β-Fe2PO5, -0.5% uniaxial strain parallel to [110]; r²SCAN; a: 5.332 Å; lattice parameter c: 12.51 Å; calculated density: 4.158 g/cm³; mean nearest-neighbour distance: 1.725 Å; minimum first-shell distance around Fe: 2.051 Å; longest Fe bond length in the first coordination shell: 2.064 Å [experimental value: unstrained Fe2PO5 (I41/amd): a = 5.342, c = 12.485 Å (17 K, diffraction); unstrained Fe2PO5 (Pnma): density 4.18 g/cm³ (single crystal, direct density measurement)]
Ni2SiO4 (Fd-3m), ferromagnetic; PBE; a: 8.124 Å; calculated density: 5.191 g/cm³; mean nearest-neighbour distance: 1.790 Å [experimental value: Ni2SiO4 (spinel, Fd-3m): density 5.35 g/cm³; Ni2SiO4 (γ (spinel), Fd-3m): a = 8.043 Å (296 K, X-ray diffraction)]
δ-MoN (P63mc), +2% biaxial strain parallel to (0001); LDA; a: 5.773 Å; lattice parameter c: 5.527 Å; calculated density: 9.156 g/cm³; mean nearest-neighbour distance: 2.132 Å; minimum first-shell distance around Mo: 2.119 Å; longest Mo bond length in the first coordination shell: 2.206 Å [experimental value: unstrained MoN (hexagonal, N superlattice, P63mc): a = 5.725, c = 5.608 Å; unstrained MoN (phase not stated): density 9180 kg/m³]
PdNiGe2 (Pmn21), +0.5% uniaxial strain along [001]; PBE; a: 3.557 Å; unit-cell edge length b: 5.613 Å; lattice parameter c: 6.115 Å; calculated density: 8.441 g/cm³; mean nearest-neighbour distance: 2.440 Å; minimum first-shell distance around Ni: 2.450 Å
ordered Ga0.4Al0.6 (Immm); PBEsol; a: 2.891 Å; unit-cell edge length b: 4.116 Å; lattice parameter c: 13.95 Å; calculated density: 4.409 g/cm³; mean nearest-neighbour distance: 2.778 Å
Ti4FeS8 (C2/m); r²SCAN; a: 11.10 Å; unit-cell edge length b: 6.803 Å; lattice parameter c: 8.023 Å; calculated density: 3.786 g/cm³; mean nearest-neighbour distance: 2.350 Å; lattice angle β of the conventional cell: 133.1 degrees
FeBiO3 (R3c), +1% biaxial strain parallel to (0001); PBEsol (remark: not the ground state); a: 5.514 Å; lattice parameter c: 13.25 Å; calculated density: 8.934 g/cm³; mean nearest-neighbour distance: 2.039 Å; minimum first-shell distance around Bi: 2.374 Å; longest Bi bond length in the first coordination shell: 2.443 Å [experimental value: unstrained FeBiO3 (R3c): density 8.4 g/cm³; unstrained FeBiO3 (R3c): a = 5.564, c = 13.835 Å (296 K, diffraction)]
NiPdSi2 (Pmn21), +2.4% uniaxial strain parallel to [010]; PBEsol; a: 3.309 Å; unit-cell edge length b: 5.499 Å; lattice parameter c: 5.853 Å; calculated density: 6.900 g/cm³; mean nearest-neighbour distance: 2.336 Å; minimum first-shell distance around Si: 2.328 Å